[HSE06 hybrid DFT] Ge (P43212), Ni substituting for Ge (site 1 of 2), 1 in 48: calculated widest gap near the Fermi level = 0.307 eV, calculated gap between filled and empty levels = 0.307 eV
[HSE06 hybrid DFT] tetragonal Sr3SiO5 (I4/mcm, tetragonal), La(Sr) center (10-fold site), 1 out of 12 (remark: doubtful: the moment doesn't fit the electron count, so bands are partly filled on this k-mesh): calculated widest gap near the Fermi level = 5.500 eV, calculated gap between filled and empty levels = 0.000 eV, net spin moment of the cell = 0.751 μB, largest spin moment on one atom = 0.161 μB
[HSE06+D3(BJ)] monoclinic SnTaHfSe6 (Cm, monoclinic), two-dimensional crystal, 2 ML: calculated band gap = 0.00 eV
[HSE06 hybrid DFT] tetragonal PtRb2Br2I4 (I4/mmm, tetragonal): calculated widest gap near the Fermi level = 1.227 eV, calculated gap between filled and empty levels = 1.227 eV
[HSEsol] InAu2Th, slab model of the (110) surface, about 12 Å thick, with palladium in place of the outermost gold: calculated band gap = 0.00 eV
[HSE12s] CrNiP (Pnma) (remark: not the ground state): net magnetic moment = 1.01 μB per atom [expt.: saturation moment per atom 0.272 μB (polycrystal, 4.2 K, SQUID magnetometry)]
[GGA-PBEsol] FePt3 (P4/mmm), W substituting for Pt (site 2 of 2), 1 in 24: lattice constant a = 3.858 Å, lattice constant c = 3.843 Å, mean distance from the doped site to its 12 nearest neighbours = 2.697 Å, change in volume per atom = -0.130 %
[HSE06 hybrid DFT] monoclinic Al5P3As2 (100) surface (C2, monoclinic), 8.8 Å thick film: electron affinity = 4.53 eV
[GGA-PBEsol] tetragonal TaLaO4 (101) surface (I4_1/a, tetragonal), 4.9 Å thick film: surface energy = 0.90 J/m²
[N12] SrCaSn6 (R-3m), (0001) surface, 10.9 Å film: density of states within about 0.2 eV of the Fermi level = 0.466 states/eV per atom
[r2SCAN+rVV10] cubic GaCoRuMn (F-43m, cubic), Ru(Co) (q = 0) center, 32-atom cell, μ_i = μ_i(pure element) (remark: doubtful): formation energy = -0.49 eV
[HISS] BiSb3Te6, slab model of the (010) surface, ca. 8 Å thick, in the ordered crystal's own setting, outermost Te sites occupied by Se: electron affinity = 4.26 eV
[r2SCAN meta-GGA] tetragonal Cu2CoZr (I4/mmm, tetragonal): elastic Debye temperature = 330.4 K
[r2SCAN meta-GGA] tetragonal Zn2NiRh (P4/mmm, tetragonal), Zn(Rh) (q = 0) center, 32-atom host supercell: mean outward shift of the defect site's first shell of neighbours = 0.025 Å, largest shift of a host atom = 0.049 Å
[HSEsol] VMoC (P3m1), (11-20) surface, 4.4 Å film: density of states within about 0.2 eV of the Fermi level = 0.466 states/eV per atom
[DFT-LDA] CaAg4P2 (Cmmm): density of states within about 0.4 eV of the Fermi level = 0.247 states/eV per atom
[vdW-DF2] trigonal VNbCSn (P-3m1, trigonal): density of states within about 0.4 eV of the Fermi level = 0.641 states/eV per atom
[r2SCAN meta-GGA] CsTl2H3F6 (C2/m): calculated band gap = 4.61 eV
[HSE06 hybrid DFT] tetragonal Al2Au7Mg (110) surface (I4/mmm, tetragonal), 4.3 Å thick film (remark: doubtful): density of states within about 0.2 eV of the Fermi level = 0.353 states/eV per atom
[BLYP] orthorhombic ZrAuAgK2Te4 (C222, orthorhombic): formation energy = -0.85 eV per atom
[HSE06 hybrid DFT] rhombohedral WZn2MgO6 (R3, rhombohedral), v(O) (q = 0) center (4-fold site), 40-atom cell, μ_i = μ_i(pure element) (remark: doubtful: it includes the strain energy of another functional's geometry): formation energy = 4.79 eV
[HSE06+D3] monoclinic In2S3 (Cm, monoclinic), two-dimensional crystal, 2 ML (remark: doubtful): ionization potential = 6.96 eV
[r2SCAN meta-GGA] Sr2MnTe2F2 (P-4m2), Bi substituting for Mn, 1 in 4: substitution energy = 2.65 eV
[BEEF-vdW] chalcopyrite ZnSiAs2 (I-42d), Hf substituting for Zn, 25% Hf (remark: doubtful: the cell isn't fully relaxed): net spin moment of the cell = 0.298 μB, largest spin moment on one atom = 0.129 μB
[GGA-PBEsol] tetragonal CoTa2Ti2 (I4/mmm, tetragonal), Ta(Co) (q = 0) center, 25-atom host supercell: density of states within about 0.4 eV of the Fermi level = 1.106 states/eV per atom, net spin moment of the cell = 0.000 μB, largest spin moment on one atom = 0.000 μB
[r2SCAN meta-GGA] tetragonal GaZnAg (110) surface (I4mm, tetragonal), 12.2 Å thick film: density of states within about 0.2 eV of the Fermi level = 0.280 states/eV per atom
[GGA-PBEsol] tetragonal ScMg4Ca3 (P4/mmm, tetragonal), Ba(Ca) center (next to 5 Ca, 8 Mg and 1 Sc), 1 out of 12: density of states within about 0.4 eV of the Fermi level = 0.924 states/eV per atom
[HISS] monoclinic ZrSi2 (C2/c, monoclinic), Zn(Si) center (next to 2 Si and 6 Zr), 1 out of 20: density of states within about 0.4 eV of the Fermi level = 0.153 states/eV per atom
[HISS] orthorhombic Ag2TeS2Se (010) surface (Cmc2_1, orthorhombic), 4.2 Å thick film: electron affinity = 3.61 eV
[vdW-DF3-opt1] trigonal Pt7Rh4Ru (P-3m1, trigonal) (remark: doubtful: it includes the strain energy of another functional's geometry): formation energy = 0.01 eV per atom
[HSE12s+SOC] tetragonal CuThPO (P4/nmm, tetragonal): density of states within about 0.2 eV of the Fermi level = 0.019 states/eV per atom
[vdW-DF-cx] orthorhombic Zn2CaSrO4 (Pmn2_1, orthorhombic): calculated band gap = 2.32 eV